Computed values

[GGA-PBE] α-Ge, +0.75% (001) biaxial strain (remark: doubtful): electronic DOS in a window of about ±0.2 eV centered on the Fermi energy = 0.031 states/eV per atom
[r2SCAN meta-GGA] Ta2RuCu [I4/mmm]: electronic DOS in a window of about ±0.2 eV centered on the Fermi energy = 0.669 states/eV per atom, mean Fermi velocity ⟨vF⟩ = 4.935 10⁵ m/s, Hill-averaged shear modulus GH = 58.43 GPa, Hill Young's modulus EH = 161.6 GPa, C11 = 254.4 GPa, C12 = 231.1 GPa
[GGA-PBE] rock-salt NbC, under biaxial strain of +3% in the (001) plane, other dimensions fixed: electronic DOS in a window of about ±0.2 eV centered on the Fermi energy = 0.400 states/eV per atom, mean Fermi velocity ⟨vF⟩ = 7.588 10⁵ m/s, direction-averaged Drude plasma frequency = 7.107 eV, ħω_p,ab = 7.058 eV, c-axis unscreened plasma energy = 7.205 eV, orientation-averaged ρλ product = 7.478 10⁻¹⁶ Ω m²
[r2SCAN meta-GGA] Heusler ScNi2Sn [Fm-3m, No. 225]: electronic DOS in a window of about ±0.2 eV centered on the Fermi energy = 0.582 states/eV per atom, mean Fermi velocity ⟨vF⟩ = 3.944 10⁵ m/s
[PBEsol+SOC] kotulskite (PdTe) [P6_3/mmc, No. 194], uniaxially strained by -3.6% along [0001]: electronic DOS in a window of about ±0.2 eV centered on the Fermi energy = 0.522 states/eV per atom, mean Fermi velocity ⟨vF⟩ = 5.592 10⁵ m/s
[GGA-PBE] body-centered cubic Li: electronic DOS in a window of about ±0.2 eV centered on the Fermi energy = 0.479 states/eV per atom, mean Fermi velocity ⟨vF⟩ = 8.398 10⁵ m/s, direction-averaged Drude plasma frequency = 6.724 eV, orientation-averaged ρλ product = 9.413 10⁻¹⁶ Ω m² [experiment: plasma energy = 6.4 eV (by fitting optical data)]
[r2SCAN meta-GGA] TiIrAl2 [I-4m2, No. 119], using the TiAgAl2 cell parameters: electronic DOS in a window of about ±0.2 eV centered on the Fermi energy = 0.543 states/eV per atom, mean Fermi velocity ⟨vF⟩ = 3.935 10⁵ m/s, direction-averaged Drude plasma frequency = 4.082 eV, ħω_p,ab = 3.092 eV, c-axis unscreened plasma energy = 5.557 eV, orientation-averaged ρλ product = 13.94 10⁻¹⁶ Ω m²
[GGA-PBEsol] NbRe2 [P-3m1]: electronic DOS in a window of about ±0.2 eV centered on the Fermi energy = 0.808 states/eV per atom, Hill-averaged shear modulus GH = 132.4 GPa, Hill Young's modulus EH = 348.4 GPa, C11 = 488.1 GPa, C12 = 225.8 GPa, C13 = 231.8 GPa